Calculated properties

At the GGA-PBEsol level, tetragonal FePd4 [I4/m, no. 87] (spins 120° spiral) shows a largest atomic spin magnetic moment of 3.222 Bohr magnetons and a total energy with respect to the ferromagnetically initialised state of 69.25 meV per Fe atom.

According to GGA-PBEsol, orthorhombic uranium digermanide [Cmmm, no. 65] (+1.5% biaxial strain in the (100) plane) has a total magnetic moment per atom of 0.57 Bohr magnetons per atom. Measurements on unstrained UGe2 (orthorhombic, ferromagnetic, Cmmm) find a saturation moment per atom of 0.4667 μB.

According to r²SCAN-L, CrWB8 [Pmn21] (at 8 GPa) has a D(E) averaged from about 0.4 eV below to about 0.4 eV above EF of 0.117 states/eV per atom.

According to r²SCAN, Ag5Al4 [P-1] (+0.75% uniaxial strain along [001]) has an a of 5.005 Å, a b of 5.010 Å, a c of 7.004 Å, a density ρ of 7.261 g/cm3, a ⟨dNN⟩ of 2.744 Å and a shortest Ag nearest-neighbour distance of 2.728 Å.